Calculated properties

We ran PBE on the (0001) face of HgSn3 (P6_3/mmc) (8.2 Å thick) and found that its vacuum work function is 3.79 eV.
When a Ni atom occupying an Al lattice site (Ni(Al)) (site 1 of 3) in AlGaPAs (Fmm2) (25% Ni doping) is calculated with PBEsol, the cell length a is 7.855 Å, the unit-cell edge length b is 7.741 Å, the unit-cell edge length c is 21.94 Å, the average nearest-neighbor distance at the 4-coordinate dopant site is 2.244 Å and the lattice volume change on a per-atom basis is -3.039 %.
As measured, Ge2N2O (Cmc21) has a = 9.312, b = 5.755, c = 5.105 Å (time-of-flight neutron diffraction, on the paper's own axes). We ran PBE on Ge2N2O (Cmc2_1) and found that its cell length a is 9.432 Å, its unit-cell edge length b is 5.838 Å, its unit-cell edge length c is 5.179 Å, its calculated density is 4.408 g/cm³, its mean NN distance is 1.805 Å and its Ge–neighbour distance averaged over the 4 closest atoms is 1.831 Å.
We ran r2SCAN on Ta2NbN3 (P-6) and found that its mean atomic volume is 11.4 Å3/atom.